Calculated properties

Calculations on HfZrTiGeO$_{8}$ (I-4) (+1.5% uniaxial strain along [001]) with PET-MAD-S 1.6 (machine-learned potential) yield a strain energy of 2.083 meV/atom and a σ (uniaxial, tension positive) of 4.046 GPa.
Calculations on BaTi$_{2}$HfO$_{6}$ (R32) with GGA-PBE yield a calculated E$_{g}$ of 0.0 eV.
Calculations on ordered W$_{0.5}$Mo$_{0.5}$N (C2/m) (+0.8% uniaxial strain along [010]) with GGA-PBE yield an average DOS within approximately ±0.4 eV of the Fermi level of 0.444 states/eV per atom.
Calculations on ordered Sn$_{0.125}$Ge$_{0.875}$ (Pmm2) with GGA-PBE yield an enthalpy of formation of 0.0 eV/atom.
Calculations on cubic Laves phase YAl$_{2}$ with GGA-PBEsol yield a cell volume per atom of 20 Å^3/atom.
With PBE+D3(BJ), we obtain for ordered Sb$_{2}$Te$_{0.75}$Se$_{2.25}$ (Pm) a lattice parameter along the a axis of 11.41 Å, a b-axis length of 4.051 Å, a lattice parameter c of 11.96 Å, a calculated density of 6.208 g cm⁻³, an average nearest-neighbor distance of 2.726 Å and a cell angle beta (conventional cell) of 90.30 degrees.
With PET-OMAD-S (machine-learned potential), we obtain for PtZnGa$_{2}$ (P-3m1) an enthalpy of formation of -0.3 eV/atom.
With WC, we obtain for Cr2HfZrN4 (P2/m) (on the lattice of Cr2HfTiN4) an average DOS within approximately ±0.2 eV of the Fermi level of 0.215 states/eV per atom, a spin polarisation in the vicinity of the Fermi level of -83.05 % and a max. atomic spin moment m$_{s}$ of 2.010 μB.
With GGA-PBE, we obtain for wurtzite CdTe a cell volume per atom of 36 Å^3/atom. Experiment gives CdTe (F-43m) a volume of 34.01 Å³/atom (diffraction).
With PBE+D3(BJ), we obtain for ordered In$_{0.25}$Ga$_{0.75}$Te$_{0.25}$Se$_{0.75}$ (P3m1) an enthalpy of formation of -0.5 eV/atom.
Calculations on Sn4SSe3 (Imma) with GGA-PBEsol yield an enthalpy of formation of -0.5 eV/atom.
Calculations on Ta$_{2}$Co (I4/mcm) with GGA-PBE yield an average DOS within approximately ±0.2 eV of the Fermi level of 0.867 states/eV per atom.
Calculations on ordered AgTa$_{0.5}$Nb$_{0.5}$O$_{3}$ (R3) with GGA-PBEsol (remark: doubtful: it includes the strain energy of another functional's geometry) yield an enthalpy of formation of -1.9 eV/atom.
With WC, we obtain for ordered Na$_{0.5}$Li$_{0.5}$S (P3m1) (-1.5% biaxial strain in the (0001) plane) a hole conductivity effective mass (directional harmonic mean) of 1.376 m_e.
Calculations on Li$_{8}$PbO$_{6}$ (R-3) (+0.8% uniaxial strain along [0001]) with PBE0@PBE yield a calculated E$_{g}$ of 4.7 eV.
Calculations on HfTiSi (F-43m) with GGA-PBE (remark: without LO-TO splitting) yield a top zone-centre optical mode of 229 cm⁻¹.
With TPSS, we obtain for BaGeF$_{6}$ (R-3m) (+0.8% biaxial strain in the (0001) plane) a strain energy of -1.180 meV/atom and a mean in-plane normal stress in the tension-positive convention of 0.794 GPa.
With GGA-PBE, we obtain for ferberite (FeWO$_{4}$) (+2.25% shear strain between [100] and [010]) a magnetization M of 0.7 μB/atom.
Calculations on HfNb3O8 (R-3m) with MACE-MPA-0 (machine-learned potential) yield a lowest q = 0 optical phonon frequency ν$_{opt}$ (minus sign if imaginary) of 69.02 cm⁻¹.
With PBE+D3, we obtain for LiBaBi (P-62m) (+2% uniaxial strain along [0001]) a cell volume per atom of 34 Å^3/atom.
Calculations on In2Al2PAs3 (R3m) (-1.6% biaxial strain in the (11-20) plane) with r2SCAN meta-GGA yield a cell volume per atom of 20 Å^3/atom.
Calculations on ordered Al$_{0.5}$Ga$_{0.5}$P$_{0.25}$Sb$_{0.75}$ (Amm2) (at 0.5 GPa) with GGA-PBEsol yield a lattice parameter along the a axis of 4.210 Å, a b-axis length of 8.425 Å, a lattice parameter c of 11.90 Å, a calculated density of 4.639 g cm⁻³, an average nearest-neighbor distance of 2.516 Å and a minimum distance from P to its nearest neighbors of 2.422 Å.
Calculations on LiBS$_{2}$ (I-42d) with GGA-PBE yield a hole conductivity effective mass (directional harmonic mean) of 0.498 m_e.
Calculations on TiSiC2 (P3m1) (at 3 GPa) with GW (G₀W₀@PBE) yield a calculated direct band gap of 1.752 eV.